Calculated properties

1. AlSc3Y3N7 (R3m, no. 160): PET-OMat-S (machine-learned potential) K0 174 GPa
2. SnZnO3 (Cm, no. 8): MACE-MPA-0 (machine-learned potential) K0 98 GPa
3. α-MnS (Fm-3m, no. 225): WC (remark: not the ground state) K0 67 GPa; vs lab value: bulk modulus = 72 GPa (alabandite, powder, isothermal, static compression)
4. Si (Ia-3): SCC-DFTB (tight binding) K0 101 GPa; vs lab value: bulk modulus = 117 GPa (Si-III (bc8), pressure derivative fixed at 5, compression)
5. hexagonal ZnS: DFT (LDA) K0 82 GPa; vs lab value: bulk modulus = 76.4 GPa (single crystal)
6. NbPt3 (Pm-3m): MACE-MPA-0 (machine-learned potential) K0 232 GPa
7. Hg4S2SeTe (P3m1, no. 156): DFT-PBE K0 42 GPa
8. Hf2Ti2NbN5 (I4mm): PET-OMat-S (machine-learned potential) K0 261 GPa
9. CSnO4 (C2, no. 5): SevenNet-0 (machine-learned potential) K0 82 GPa
10. LiNiO2 (P4/mmm), on the lattice of LiTiO2: DFT-PBEsol K0 115 GPa
11. perovskite CaCsF3: DFT-PBEsol K0 54 GPa; vs lab value: bulk modulus = 50.9 GPa (from measured elastic constants)
12. Ru2LaKS6 (P4/mmm, no. 123): MACE-MPA-0 (machine-learned potential) K0 84 GPa
13. Co2OTe (P3m1): PET-OMat-S (machine-learned potential) (remark: doubtful: it relaxed to a cell whose proportions differ from the given one's by over 8%) K0 65 GPa
14. antiperovskite Sc3BPb: DFT-PBEsol K0 85 GPa
15. t-Te: PET-OMat-S (machine-learned potential) K0 24 GPa; vs lab value: bulk modulus = 23 GPa (298 K, isothermal)
16. NbTaNa2O6 (R3, no. 146): DFT-PBE K0 78 GPa